Simulation summary

Calculations on Ba2 La3 Nb1 O15 Ti3 (#158) with G0W0@r²SCAN, with spin-orbit coupling where it matters, at 300 K yield an electron DOS effective mass (G0W0) of 3.37 m₀. With r²SCAN+rVV10, we obtain for ZnAl4As4Se (R3m) a volumetric mass density of 4.04 g/cc, a signed distance to the hull of all other phases (positive above) of 3 meV/atom and an E_coh of 3.81 eV per atom. Calculations on Ti6ZnSn (P-6m2) with DFT (r2SCAN) yield a bulk modulus B of 109 GPa. With Boltzmann equation in the hybrid HSE06, we obtain for Be1 Se2 Zn1 (#122) a relative coherence contribution to the lattice thermal conductivity at room temperature (BTE, HSE06) of 0.93 %, a ratio of κL along the most conductive direction to that along the least conductive at room temperature (Boltzmann transport, HSE06) of 1.01, a κL along the lowest-κ direction at room temperature (HSE06, BTE) of 17.92 W/m·K, a mean relative phonon linewidth at room temperature (BTE, HSE06) of 0.53 % and an orientation-averaged phonon thermal conductivity at room temperature calculated with the HSE06 hybrid functional of 18.0 W/m·K. With r²SCAN+DMFT at 600 K, paramagnetic, we obtain for Ba1 Cr2 O4 (#59) (double counting: following, kelvin: 600) a calculated paramagnetic-phase band gap from dynamical mean-field theory of 2.9 eV, a largest screened local moment along one axis from paramagnetic DMFT of 2.90 Bohr magnetons and a largest DMFT instantaneous on-site magnetic moment (z component) of 3.04 Bohr magnetons. With derived from AMSET without the carriers' screening of phonons (r²SCAN's bands fitted to HSE06's, with spin-orbit coupling), and from the phonons' Boltzmann equation (r²SCAN), we obtain for Mg5 S1 Se4 (#36) (temperature: 900, bands: hse06, carriers: electrons, doping: 19) an n-type zT_max at 900 K with κ_lat extrapolated from 300 K of 0.098. With Boltzmann equation in r²SCAN, we obtain for LiNbO3-type ZnSnO3 (R3c) a r2SCAN BTE coherent share of κ_lat at room temperature of 5.09 %, a r2SCAN anisotropy ratio (max/min) of the lattice thermal conductivity κL at room temperature of 1.14, a minimum over directions of the r2SCAN lattice thermal conductivity (LTC) at room temperature of 7.70 W/m·K, a r2SCAN average phonon linewidth-to-frequency ratio at room temperature of 2.3 % and a Tr(κL)/3 at room temperature from DFT (r2SCAN) and the Boltzmann transport equation of 8.06 W/m·K. With r²SCAN+U+rVV10, we obtain for the (1 1 1) face of Ni3V2O8 (nickel orthovanadate) (#64) a surface formation energy of 1.38 J/m². With DFT (r2SCAN), we obtain for N3 P1 Th3 (#160) (temperature: 300) a max. principal κL (300 K, BTE, r2SCAN) of 10.24 W/m·K, an isotope-pure κph at room temperature, averaged over directions (BTE, r2SCAN) of 8.69 W/m·K, a four-phonon contribution to the total scattering rate of heat-carrying phonons at room temperature (BTE, r2SCAN) of 5.3 %, a Λ50 at room temperature (phonon BTE, r2SCAN) of 57.8 nm, a r2SCAN-BTE κl ∥ a at room temperature of 10.24 W/m·K and a b-axis lattice thermal conductivity at room temperature from the Boltzmann transport equation with r2SCAN of 10.24 W/m·K. Calculations on GaAlN2 (I-42d) with HSE06+D3 yield a calculated energy band gap of 4.43 eV. With r²SCAN+rVV10, we obtain for O5 Ti4 (#87) a formation energy from the elements of -3.03 eV per atom. Calculations on Ag1 In1 Se4 Si1 (#82) with r²SCAN+rVV10 yield a formation energy from the elements of -0.52 eV per atom. With r²SCAN+U, we obtain for CuGeO3 (copper germanate) (#148) a calculated direct band gap of 2.63 eV and a calculated band-gap energy (incl. SOC) of 2.62 eV. Measurements on CuGeO3 (R-3) find a band gap of 3.47 eV (dehydrated dioptase type, powder, 300 K, UV-VIS reflectance). With DFT (r2SCAN), we obtain for In6MoO12 (R-3) a bulk modulus B of 172 GPa. With DFT (r2SCAN), we obtain for Cs1 Cu5 Se3 (#51) a formation energy from the elements of -0.42 eV per atom. Calculations on Zr2Mo2C3 (R-3m) with anisotropic Eliashberg theory in r²SCAN yield a Tc (anisotropic Eliashberg, r2SCAN) of 8.3 K. Calculations on zinc-blende magnesium telluride with G0W0@r²SCAN yield an onset of fast impact ionization (II) by conduction electrons in one-shot GW of 7.14 eV, a calculated G0W0 band gap used for the impact ionization rates of 4.09 eV, a G0W0 onset energy for rapid impact ionization by hot holes of 9.7 eV and a G0W0 electron lifetime at 15 eV above the CBM of 0.50 fs. Experimentally, it has a band gap of 3.4 eV (zincblende, direct, low temperature). With hybrid DFT (HSE06), we obtain for CdZn4Se5 (I-4m2) a calculated energy band gap of 2.17 eV. Experiment gives Cd0.2Zn0.8Se (alloy, zincblende, F-43m) a band gap of 2.37 eV (film, 300 K, spectroscopic ellipsometry). Calculations on Bi1 Ca5 Si2 (#140) with r²SCAN, intrinsic part, bands filled at 300 K (remark: without its moments) yield a collinear spin Hall conductivity from r2SCAN with spins parallel to the spin current of 31 ħ/e S/cm and a σSH (r2SCAN) of 16 ħ/e S/cm. Calculations on Zr4Al5 (I4/mmm) with DFT (r2SCAN) yield a formation energy from the elements of -0.46 eV per atom. Calculations on Ac3 Si4 Zn2 (#12) (element: Zn) with PBEsol, harmonic yield a PBEsol frequency of the lowest zone-center optical mode (imaginary given as negative) of 74 cm^-1, an ω_max(Γ) (PBEsol, no NAC) of 384 cm^-1, a minimum phonon wavenumber over wave vectors that double the unit cell (DFT-PBEsol, negative when imaginary) of 46 cm^-1, a largest imaginary phonon frequency from PBEsol (shown as negative, 0 if none) of 0 cm^-1, an upper edge of the PBEsol phonon spectrum of 387 cm^-1 and a centroid of the PBEsol phonon density of states of 176 cm^-1. Calculations on PrAl2Si2 (P-3m1) with vdW-DF-cx yield a volumetric mass density of 3.96 g/cc, a signed distance to the hull of all other phases (positive above) of 11 meV/atom and a density of states at the Fermi energy of 0.37 per eV per atom. Calculations on the (0 1 0) Al1 C1 N1 Si1 surface (#29) with DFT (r2SCAN) yield an ionization potential of 4.89 eV. Calculations on Ge2 S1 Se1 (#2) with r²SCAN+rVV10 yield a calculated energy band gap of 1.17 eV. Experimentally, Ge2 S1 Se1 (alloy, Pnma) has a band gap of 1.28 eV (optical absorption).